At the G0W0@r2SCAN, plus r2SCAN's shift by spin-orbit coupling level, cubic perovskite CsCaCl3 (Pm-3m) (on the r2SCAN+rVV10 structure) shows a computed least direct gap of 8.70 eV.
At the r2SCANh level, CsBi3Se5 (Pnma) (on the r2SCAN+rVV10 structure) shows a computed least direct gap of 1.76 eV.
At the r2SCAN+D3 level, SrCd2Sb2 (P-3m1) shows a formation energy of -0.65 eV/atom.
At the r2SCANh level, BiPS4 (Ibca) (on the r2SCAN+rVV10 structure) shows a computed band gap of 2.33 eV.
According to GLLB-SC, wurtzite-derived ZnSiN2 (on the r2SCAN structure) has a computed least direct gap of 5.45 eV.
According to r2SCAN+D4, C15 ZrCo2 (Fd-3m) has a net magnetic moment of 0.67 μB/atom.
At the r2SCAN0 level, EuGe2-type SrGe2 shows a lattice constant a of 4.092 Å and a lattice constant c of 5.192 Å. As measured, SrGe2 (P-3m1) has a = 4.104, c = 5.165 Å (experimental value quoted from Evers et al.).
According to DFT (PBEsol), Ba3V4O13 (C2/c) has a formation energy of -2.77 eV/atom.
According to PBE+U, PbVO2(SeO3)F (Pbca) has a computed band gap of 2.92 eV. In the lab, PbVO2(SeO3)F (orthorhombic) shows a band gap of 2.69 eV.
At the MS2 level, ErCl3 (C2/m) shows a volume of 32.0 Å³/atom.
At the BLYP level, InI (Cmcm) (remark: it relaxed far from the starting structure) shows a static dielectric constant of 26.6. When InI (Cmcm) is measured, the static permittivity is 26 (orthorhombic, 298 K).
At the OFR2 level, chalcopyrite CdSiAs2 shows a lattice constant a of 5.877 Å and a lattice constant c of 10.925 Å. Experiment gives CdSiAs2 (I-42d) a = 5.884, c = 10.882 Å (chalcopyrite, 298 K).
According to BLYP, Cr7C3 (Pnma) has a lattice constant a of 4.596 Å, a lattice constant b of 6.921 Å and a lattice constant c of 12.253 Å. Experiment gives it a = 4.526, b = 7.01, c = 12.142 Å (diffraction, on the paper's own axes).
At the r2SCAN, Reuss's bound at 300 K level, lime (CaO) shows a bulk modulus of 111 GPa. As measured, CaO (Fm-3m) has a bulk modulus of 117 GPa (rock salt, 298 K, adiabatic, pulse ultrasonics).
According to HSE06 hybrid DFT, spinel CdIn2S4 (remark: of the electrons alone, at long wavelengths) has a refractive index of 2.47 and a birefringence of 0.000. Experiment gives it a refractive index of 2.55.
At the HSE06+D3 level, Heusler Pd2TiIn shows a lattice constant a of 6.294 Å. As measured, it has a = 6.365 Å.